Simulation summary

Formula & Space group & System & Functional & Remark & Result & observed \\
\hline
niobium phosphide & P63/mmc & input structure: wurtzite (B4) & r2SCAN meta-GGA & doubtful & average band velocity magnitude at EF 4.539 10⁵ m/s & - \\
hexagonal close-packed lead & - & - & DFT (PBEsol) & - & bulk modulus 47 GPa & bulk modulus 46.63 GPa (hcp, high-pressure phase, extrapolated to zero pressure, diamond anvil XRD) \\
beta-FeB & Pnma & +2% biaxial strain in the (001) plane, other dimensions held & DFT (PBE) & - & average nearest-neighbor distance 1.982 Å; shortest B–neighbor distance in the first coordination shell 1.812 Å; longest B bond length in the first coordination shell 1.812 Å & - \\
rhombohedral AgBiSe2 & R-3m & - & DFT (PBEsol) & - & ΔHf -0.3 eV atom⁻¹ & AgBiSe2 (P-3m1): formation enthalpy -94.1 kJ/mol (298 K, EMF) \\
SiGe15 & P3m1 & - & rSCAN & doubtful: the gap is so narrow that the bands may be crossed or inverted & calculated band gap Eg 0.1 eV & - \\
NaAgSe & P4/nmm & - & DFT (PBEsol) & - & bulk modulus 40 GPa & - \\
Sn2SiGe3 & P3m1 & +0.75% biaxial strain parallel to (0001) & GFN1-xTB (tight binding) & - & volume 27 Å³/atom & - \\
ordered In0.6Al0.4Sb & C2 & - & DFT (PBE) & - & volume 34 Å³/atom & - \\
PbSnSe2 & R-3m & -1.2% biaxial strain parallel to (10-10) & DFT (PBE) & - & E_strain 2.081 meV/atom; average in-plane stress (tensile positive) -1.001 GPa & - \\
ordered In0.5Ga0.5N & P3m1 & - & DFT (PBE) & - & lattice parameter a 3.398 Å; unit-cell edge length c 5.562 Å; theoretical density 6.346 g/cm3; average nearest-neighbor distance 2.017 Å & - \\
AgLiBrI & R3m & - & MACE-MPA-0 (machine-learned potential) & - & volume 26 Å³/atom & - \\
ZrNBr & - & sheet, +2% biaxial strain in its plane & optB88-vdW & - & lowest Γ-point phonon frequency excluding acoustic modes (imaginary reported as negative) 43.81 cm⁻¹ & - \\
Zn2CuO3 & Cm & - & r2SCAN+rVV10 & - & calculated band gap Eg 0.0 eV & - \\
ZrSi5N8 & R-3m & - & MACE-MPA-0 (machine-learned potential) & - & bulk modulus 251 GPa & - \\
cubic GaMn3 & Fm-3m & - & r2SCAN meta-GGA & not the ground state & electronic density of states near the Fermi level (within about 0.2 eV) 0.944 states/eV per atom; average band velocity magnitude at EF 3.389 10⁵ m/s; spin polarization P close to the Fermi level -60.15 %; maximum local spin moment 3.815 μ_B & GaMn3 (I4/mmm): ordered moment 2 μB (powder, for Mn, neutron diffraction) \\
hafnium monoboride & Fm-3m & lattice fixed to that of HfC & DFT (PBEsol) & without LO-TO splitting & ω_max(Γ) 560 cm⁻¹ & - \\
titanium aluminide & P-6m2 & at p = 4 GPa & DFT (PBEsol) & without LO-TO splitting & ω_max(Γ) 362 cm⁻¹ & - \\
Ti3SSe5 & - & ultrathin sheet & DFT (PBE) & - & ionization potential (IP) 6.2 eV & - \\
MnGe2 & I4/mcm & - & DFT (PBE) & - & net spin moment 0.5 Bohr magnetons per atom & - \\
AlCuAgPt & Pmmm & - & DFT (PBEsol) & doubtful: it includes the strain energy of another functional's geometry & ΔHf -0.3 eV atom⁻¹ & - \\
TiCuPSb & P3m1 & at p = 2 GPa & SevenNet-l3i5 (machine-learned potential) & - & volume 17 Å³/atom & - \\
VPtTe4 & P2/m & - & DFT (PBE) & - & net spin moment 0.3 Bohr magnetons per atom & - \\
Ge3SiO8 & P2 & - & HSE06@PBE & - & calculated band gap Eg 3.9 eV & - \\
Zn4Cd3SnO8 & Cm & - & HSE06 hybrid DFT & - & calculated direct gap Eg,dir 2.060 eV & - \\